Pt₅Zn₃ [Cmmm, orthorhombic], uniaxially strained by -2% along [001] / DFT (r2SCAN) / calculated energy band gap: 0.00 eV
BaSr₃O₃ [Imm2, orthorhombic] / GW (G0W0 from PBEsol) / calculated energy band gap: 0.59 eV
VMoNi₈ [P4/m, tetragonal], uniaxially strained by +1.6% along [100] / hybrid DFT (HSE06) / calculated energy band gap: 0.00 eV
alpha-AgGaO2 [R-3m], +2.25% biaxial strain in the (0001) plane, other dimensions held / hybrid DFT (HSE06) / calculated energy band gap: 1.94 eV [measured: unstrained AgGaO2 (α, delafossite, R-3m): band gap 2.38 eV]
TaSe2 [R3m], at 6 GPa / HSE12s / calculated energy band gap: 0.00 eV [measured: TaSe2 (R3m) at ambient pressure: band gap 0 eV (a metal, no gap)]
CrIr3Ru2 [Amm2], -1.5% uniaxial strain along [010], other dimensions held / DFT (PBEsol) / calculated energy band gap: 0.00 eV
Pb₆CdSnS₈ [P2/m, monoclinic] / TPSS (remark: doubtful: the gap is so narrow that the bands may be crossed or inverted) / calculated energy band gap: 0.12 eV
ZrTi₃S₈ [R3̄m, rhombohedral] / HSE06+D3(BJ) / calculated energy band gap: 0.78 eV
TiMoCN [P4/mmm, tetragonal] / DFT (r2SCAN) / calculated energy band gap: 0.00 eV
KMgCuSe₂ [P2/c, monoclinic] / DFT (PBEsol) / calculated energy band gap: 2.07 eV
Hg2Mg3S4Se [R3m] / WC / calculated energy band gap: 0.70 eV
Pb2CdSnSe4 [P3m1] / optPBE-vdW / calculated energy band gap: 0.88 eV